First-principles data

* Ru2NbTi (space group P4/mmm, tetragonal): SevenNet-l3i5 (machine-learned potential) volume 15.3 Å³ per atom
* AlBPSb (space group P3m1, trigonal), P = 9 GPa: DFT (PBEsol) (remark: without LO-TO splitting) highest zone-center phonon 723 cm⁻¹
* LiAg (space group I4_1/amd, tetragonal): DFT (PBEsol) bulk modulus 53 GPa
* B2 RuGa (space group Pm-3m): DFT-LDA volume 13.1 Å³ per atom; vs expt.: volume = 13.64 Å³/atom (diffraction)
* rhombohedral lanthanum aluminium oxide: DFT (PBEsol) (remark: doubtful) hole mass (harmonic mean over directions) 1.612 m_e
* AgCNi3 (space group Pm-3m, cubic): DFT-LDA density of states within about 0.2 eV of the Fermi level 0.992 states/eV per atom, largest spin moment on one atom 0.000 μB
* SnSi3 (space group P-4m2), -1.6% uniaxial strain along [100]: PW91 volume 23.6 Å³ per atom
* AlBAs2 (space group P-4m2), +2% biaxial strain in the (001) plane: DFT (PBEsol) electron effective mass 0.55 electron masses